Computed values

Within DFT-PBEsol, tetragonal Co2B (I4/mcm, no. 140) (remark: without LO-TO splitting) is found to have a highest zone-center phonon of 526 cm⁻¹. Within DFT-PBEsol, rhombohedral Nb (R-3m, no. 166) is found to have a volume of 17.5 Å³ per atom. Experimentally, Nb (Im-3m) has a volume of 17.98 Å³/atom (diffraction). monoclinic CaOF (C2/m, no. 12) was studied in SevenNet-0 (machine-learned potential), where its volume equals 13.4 Å³ per atom. Nb4VCN4 (P-6m2) was studied in rSCAN, where its density of states within about 0.2 eV of the Fermi level equals 0.309 states/eV per atom.